Computed values

According to HSE, monoclinic Sr5Ta6O20 (Cm) has a computed energy band gap of 3.92 eV. At the HSE level, In4B9N13 (P-3m1) shows a computed energy band gap of 1.15 eV. According to HSE, orthorhombic WTeS (Cmc2_1) has a computed energy band gap of 1.22 eV. According to HSE, orthorhombic K2MgO2 (Ibam) has a computed energy band gap of 4.19 eV. According to r²SCAN, Hf2B2O7 (Pnma) has a computed energy band gap of 5.31 eV. According to HSE, tetragonal BeAl2Si2O8 (I4_1/acd) has a computed energy band gap of 7.69 eV. At the HSE level, tetragonal Ba27O26(O2) (I4/mmm) shows a computed energy band gap of 3.34 eV. According to HSE, monoclinic Ga3AsSe3 (Pc) has a computed energy band gap of 1.78 eV. As measured, Ga2.25As0.75Se2.25 (alloy, sphalerite, F-43m) has a band gap of 1.7 eV (conductivity and Hall vs temperature). According to HSE, orthorhombic CsBiHf2S6 (Pnma) has a computed energy band gap of 1.94 eV. According to G0W0 with spin-orbit coupling, triclinic Cs4Cd6S9 (P1) has a computed energy band gap of 3.36 eV. At the HSE level, tetragonal BeGeN2 (I-42d) shows a computed energy band gap of 4.46 eV. Experiment gives BeGeN2 (Pmc21) a band gap of 4.9 eV (powder, diffuse reflectance). At the HSE level, ScInN2 (R-3m) shows a computed energy band gap of 3.06 eV. At the HSE level, GaAl3Sb4 (I-42m) shows a computed energy band gap of 1.46 eV. According to r²SCAN, monoclinic Na2Lu4Si8PN17 (Cm) has a computed energy band gap of 2.82 eV. At the r²SCAN level, hexagonal Ni2IrPt2 (P6_3/mmc) shows a computed energy band gap of 0.00 eV. According to r²SCAN, cubic Mg16Al13 (I-43m) has a computed energy band gap of 0.00 eV.